Computed values

## Al1 Mg1 O4 Sc1 (R3m, no. 160), (0001) in-plane biaxial strain of +0.5%
revTPSS results
theoretical minimum direct band gap: 4.174 eV

## C1 Ge4 Pb3 Sn2 (R3m, no. 160)
DFT-PBE results
remark: doubtful: it includes the strain energy of another functional's geometry
heat of formation: 0.47 eV per atom

## Co1 Mo2 Ru1 Ta4 (R3̄m, no. 166), (0001) in-plane biaxial strain of +1%
DFT-PBEsol results
cell volume per atom: 15.7 Å3/atom

## defect chalcopyrite zinc gallium selenide, (001) in-plane biaxial strain of -1%
DFT-PBEsol results
theoretical band gap: 1.44 eV
experimental value: unstrained ZnGa2Se4 (defect chalcopyrite, I-4): band gap = 2.2 eV (298 K, approximate)

## Ca3GdRh20Sb6 (R3m)
PBE+U results
maximum atom-resolved spin moment: 6.890 Bohr magnetons

## C2 Si1 Sn1 (P3m1, no. 156)
PET-OMat-S (machine-learned potential) results
C44: 101.3 GPa
Poisson's ratio from the Hill-averaged bulk and shear moduli: 0.203
empirically estimated Vickers hardness: 17.55 GPa
longitudinal sound speed in the polycrystalline material: 7.671 km/s
S-wave velocity of the polycrystalline material: 4.684 km/s
Debye temperature derived from elastic moduli: 648.5 K

## platinum (Pt) (Fm3̄m, no. 225)
DFT-PBEsol results
cell volume per atom: 15.1 Å3/atom
experimental value: volume = 15.09 Å³/atom (diffraction)

## Ge1 S1 Se1, two-dimensional structure
PBEsol+SOC results
E_vac − E_F: 5.68 eV

## Ni1 W2 (Fm3̄m, no. 225)
EAM (force field) results
minimum optical phonon frequency ω_min at the Γ point (imaginary modes negative): 150.5 1/cm

## Hf3 S6 Se2 Zr1 (Pm, no. 6), (001) in-plane biaxial strain of +4.5%
DFT (LDA) results
cell volume per atom: 22.6 Å3/atom

## Co3 Ru1 Si8 (Cmmm, no. 65), at 4 GPa
DFT-PBE results
a: 7.593 Å
b lattice parameter: 10.99 Å
lattice parameter c: 3.772 Å
density ρ: 5.303 g/cm^3
average nearest-neighbor distance: 2.308 Å
average Ru-site bond length (8 nearest neighbors): 2.420 Å

## C1 In1 La3 (Pm3̄m, no. 221)
MACE-MPA-0 (machine-learned potential) results
heat of formation: -0.37 eV per atom

## Co1 Mo1 Si1 (F4̄3m, no. 216)
MS2 results
remark: doubtful
degree of spin polarisation around E_F: 73.98 %

## wurtzite beryllium oxide, (101̄0) in-plane biaxial strain of +1.6%
GW (G0W0@LDA) results
theoretical band gap: 10.29 eV
experimental value: unstrained BeO (P63mc): band gap = 10.6 eV

## Al2 In2 N5 Y1 (Cm, no. 8), +2% [010] uniaxial strain, lateral dimensions fixed
RPBE results
hole effective mass m_h* harmonically averaged over directions: 1.873 m_0

## Al1 Ga1 N1 P1 (Pmm2, no. 25)
WC results
remark: doubtful: it includes the strain energy of another functional's geometry
heat of formation: -0.58 eV per atom

## Mo1 S1 Se1 (P6̄m2, no. 187), uniaxially strained by -1.6% along [11̄00]
DFT (LDA) results
cell volume per atom: 18.1 Å3/atom

## YScSi2O7 (C2), C2 order with 100% unlike pairs
DFT-PBE results
cell volume per atom: 12.5 Å3/atom

## Bi1 Sb1 Se1 Te2, two-dimensional structure
DFT-PBEsol results
theoretical minimum direct band gap: 1.009 eV

## GaPb3 (P63/mmc), +2% biaxial strain in the (0001) plane
SCAN results
DOS near E_F (about ±0.2 eV): 0.556 states/eV per atom
⟨σ_∥⟩ (tension positive): 1.456 GPa

## scandia (Sc₂O₃) (R3̄c, no. 167), with the lattice vectors of In₂O₃
DFT-PBEsol results
remark: without LO-TO splitting
highest-frequency Γ mode without LO–TO splitting: 554 1/cm
experimental value: unstrained Sc2O3 (Ia-3): highest zone-centre phonon = 669 cm⁻¹ (powder, Raman)

## Al2 Ga2 In1 N5 (R3m, no. 160), uniaxially strained by +1.5% along [11̄00]
DFT-PBEsol results
mean lateral strain ε_lat: -0.375 %

## La2Pd3IrGa4 (P4mm)
DFT-r2SCAN results
theoretical band gap: 0.00 eV

## rhombohedral potassium hexafluoroarsenate, uniaxially strained by +3% along [112̄0]
DFT-PBE results
cell volume per atom: 15.6 Å3/atom
experimental value: unstrained KAsF6 (R-3): volume = 14.17 Å³/atom (291 K, diffraction)

## N4 Nb1 Ta1 Ti2 (R3m, no. 160), (0001) in-plane biaxial strain of -0.8%
DFT (LDA) results
DOS near E_F (about ±0.2 eV): 0.426 states/eV per atom

## Ag1 Cr1 F3 (I4/mcm, no. 140), ISPIN = 1
DFT-PBEsol results
cell volume per atom: 11.9 Å3/atom

## Ba1 O6 Sn1 Ti2 (Pmm2, no. 25)
MACE-MPA-0 (machine-learned potential) results
cell volume per atom: 15.2 Å3/atom

## C2 Nb1 Si1 (P3m1, no. 156), (0001) in-plane biaxial strain of +2%
DFT-r2SCAN results
out-of-plane strain ε_⊥ for the (0001) orientation: -1.304 %

## Mo2S3Se, sheet, -0.75% uniaxial strain along a shortest lattice vector
DFT-r2SCAN results
a: 3.193 Å
b lattice parameter: 5.577 Å
average nearest-neighbor distance: 2.422 Å
distance between the outermost atomic planes: 3.265 Å
minimum first-shell distance around Mo: 2.400 Å
longest Mo–X distance (X = first-shell neighbor): 2.534 Å

## B20 ruthenium monosilicide
DFT-r2SCAN results
incompressibility: 222 GPa

## PZT 50/50 (Pb₂ZrTiO₆) (Amm2, no. 38)
PBE+U results
remark: doubtful
hole effective mass m_h* harmonically averaged over directions: 0.602 m_0

## Ge1 Hf1 O8 Si2 (Imm2, no. 44), (001) in-plane biaxial strain of -1%
PET-MAD-S 1.6+D3(BJ) (machine-learned potential) results
cell volume per atom: 9.2 Å3/atom